{"compound": "Sr2TiSnO6", "space_group": "No. 87", "system": "at p = 8 GPa", "method": "GLLB-SC", "calculated E_g^dir [eV]": 5.422}
{"compound": "MgZnSSe", "space_group": "P3m1", "system": "at 3 GPa", "method": "HSE06@PBE", "calculated E_g^dir [eV]": 3.136}
{"compound": "RbBa2PCl2", "space_group": "No. 187", "method": "PBE", "calculated E_g^dir [eV]": 1.301}
{"compound": "cubic zirconium dioxide", "space_group": "No. 225", "method": "PBE0", "calculated E_g^dir [eV]": 6.141, "experiment": "ZrO2 (monoclinic, P21/c): smallest direct gap = 5.3 eV (electron energy loss spectroscopy)"}
{"compound": "Si3GeN4SeO", "space_group": "No. 1", "system": "-1.5% equibiaxial strain in (100)", "method": "PBE+D3(BJ)", "calculated E_g^dir [eV]": 3.702}
{"compound": "GaAlBN3", "space_group": "No. 156", "system": "at p = 5 GPa", "method": "HSE06", "calculated E_g^dir [eV]": 4.887}
{"compound": "Sc3InGa2N6", "space_group": "No. 5", "system": "fixed Sc3InAl2N6 cell", "method": "PBEsol", "calculated E_g^dir [eV]": 1.700}
{"compound": "K2Na2OI2", "space_group": "No. 139", "system": "at p = 1 GPa", "method": "r²SCAN+D3(BJ)", "calculated E_g^dir [eV]": 2.039}
{"compound": "beta-TaNO", "space_group": "P21/c", "method": "PBE", "calculated E_g^dir [eV]": 2.160, "experiment": "smallest direct gap = 2.67 eV (powder, optical)"}
{"compound": "TaNb2AsO10", "space_group": "No. 6", "method": "PBEsol", "calculated E_g^dir [eV]": 0.709}
{"compound": "Tl4O3", "system": "2D sheet, biaxial strain ε_∥ = -2%", "method": "HSE06@PBE", "calculated E_g^dir [eV]": 2.183}
{"compound": "TiSiO4 (titanium orthosilicate)", "space_group": "No. 5", "system": "+4.5% strain along [001], no Poisson relaxation", "method": "HSEsol", "calculated E_g^dir [eV]": 5.214}